{"formula": "Zr₂Pt₂GaBi", "sg": "I4̄2d", "xc": "TASK", "calculated largest energy gap near the Fermi level [eV]": 1.280, "calculated energy separation between the highest filled and lowest empty states [eV]": 1.280}
{"formula": "ordered In₀.₅Ga₀.₅P₀.₂₅As₀.₇₅", "sg": "Amm2", "xc": "CAM-B3LYP", "calculated largest energy gap near the Fermi level [eV]": 3.063, "calculated energy separation between the highest filled and lowest empty states [eV]": 3.063}
{"formula": "Cu2O", "sg": "Pn-3m", "xc": "HSE12", "calculated largest energy gap near the Fermi level [eV]": 2.550, "calculated energy separation between the highest filled and lowest empty states [eV]": 2.550, "experiment": "band gap = 2.17 eV (cuprite)"}
{"formula": "Rb₂BaO₂", "sg": "C2/m", "case": "N incorporated on the O sublattice (N_{O}), 1 out of 14", "xc": "vdW-DF-cx", "remark": "doubtful: the moment doesn't fit the electron count, so bands are partly filled on this k-mesh", "calculated largest energy gap near the Fermi level [eV]": 0.255, "calculated energy separation between the highest filled and lowest empty states [eV]": 0.000}
{"formula": "Ga₃Al₃PAs₅", "sg": "Pm", "xc": "DFT (LDA)", "calculated largest energy gap near the Fermi level [eV]": 1.167, "calculated energy separation between the highest filled and lowest empty states [eV]": 1.167}
{"formula": "Ag₃PSe₄", "sg": "Pmn2₁", "case": "Cr incorporated on the Ag sublattice (Cr_{Ag}) (site 2 of 2), 1 out of 12", "xc": "DFT-HSE06", "calculated largest energy gap near the Fermi level [eV]": 0.696, "calculated energy separation between the highest filled and lowest empty states [eV]": 0.696, "total spin moment m_s of the cell [μB]": 5, "max. atomic spin moment m_s [μB]": 4.085}
{"formula": "Cs₂Tl₃Br₅", "sg": "C2/m", "case": "S incorporated on the Br sublattice (S_{Br}) (next to 2 Tl), 1 out of 15", "xc": "DFT-PBEsol", "calculated largest energy gap near the Fermi level [eV]": 1.721, "calculated energy separation between the highest filled and lowest empty states [eV]": 0.287}
{"formula": "α-cristobalite GeO₂", "sg": "P4₁2₁2", "case": "Sb incorporated on the Ge sublattice (Sb_{Ge}), 1 out of 8", "xc": "DFT-PBEsol", "calculated largest energy gap near the Fermi level [eV]": 1.603, "calculated energy separation between the highest filled and lowest empty states [eV]": 0.246, "experiment": "undoped GeO2 (rutile, P42/mnm): band gap = 4.68 eV (10 K, optical absorption)"}
{"formula": "K₂Mg₂Si₂O₇", "sg": "P3̄1m", "case": "neutral Mg monovacancy (V_{Mg}), 39 atoms/cell", "xc": "DD-r2SCANH", "calculated largest energy gap near the Fermi level [eV]": 6.428, "calculated energy separation between the highest filled and lowest empty states [eV]": 0.000, "total spin moment m_s of the cell [μB]": 2, "max. atomic spin moment m_s [μB]": 0.284}
{"formula": "Th2NBiO", "sg": "I-4m2", "xc": "HSEsol", "calculated largest energy gap near the Fermi level [eV]": 0.774, "calculated energy separation between the highest filled and lowest empty states [eV]": 0.774}
{"formula": "BaSnO₃", "sg": "I4/mcm", "case": "N incorporated on the O sublattice (N_{O}) (site 2 of 2), 1 out of 18", "xc": "r2SCANh", "remark": "doubtful", "calculated largest energy gap near the Fermi level [eV]": 1.479, "calculated energy separation between the highest filled and lowest empty states [eV]": 1.479, "experiment": "undoped BaSnO3 (perovskite, Pm-3m): band gap = 3.1 eV"}
{"formula": "ScSbSe2Te", "sg": "P1", "case": "neutral Sc vacancy (next to 3 Se and 3 Te), 40-atom cell", "xc": "DFT (LDA)", "calculated largest energy gap near the Fermi level [eV]": 0.324, "calculated energy separation between the highest filled and lowest empty states [eV]": 0.000}
{"formula": "ordered Ga₀.₂₅Al₀.₇₅Sb", "sg": "Pm", "case": "Si incorporated on the Ga sublattice (Si_{Ga}), 1 out of 4", "xc": "vdW-DF-cx", "calculated largest energy gap near the Fermi level [eV]": 0.433, "calculated energy separation between the highest filled and lowest empty states [eV]": 0.000}
{"formula": "In4PAsSb2", "sg": "I-42m", "case": "neutral Sb vacancy, 32-atom cell", "xc": "DFT-HSE06", "remark": "doubtful: the moment doesn't fit the electron count, so bands are partly filled on this k-mesh", "calculated largest energy gap near the Fermi level [eV]": 0.268, "calculated energy separation between the highest filled and lowest empty states [eV]": 0.000, "total spin moment m_s of the cell [μB]": 0.750, "max. atomic spin moment m_s [μB]": 0.046}
{"formula": "YScO₃", "sg": "R3", "case": "neutral O monovacancy (V_{O}) (site 1 of 2), 30 atoms/cell", "xc": "DFT-HSE06", "calculated largest energy gap near the Fermi level [eV]": 3.531, "calculated energy separation between the highest filled and lowest empty states [eV]": 1.647, "experiment": "YScO3 (amorphous): band gap = 6.0 eV (film)"}
{"formula": "ordered Mg₀.₅Zn₀.₅Se₀.₇₅Te₀.₂₅", "sg": "Cm", "xc": "r2SCAN+D4", "calculated largest energy gap near the Fermi level [eV]": 2.061, "calculated energy separation between the highest filled and lowest empty states [eV]": 2.061}